| Formula | Space group | experiment | Functional | V/N [Å^3/atom] |
|---|---|---|---|---|
| orthorhombic Cu₂V₂O₇ | Pnma | Cu2V2O7 (Fdd2): volume = 12.71 Å³/atom (diffraction) | r²SCAN+U | 14.3 |
| trigonal AlS | P3̄m1 | - | r²SCAN | 22.9 |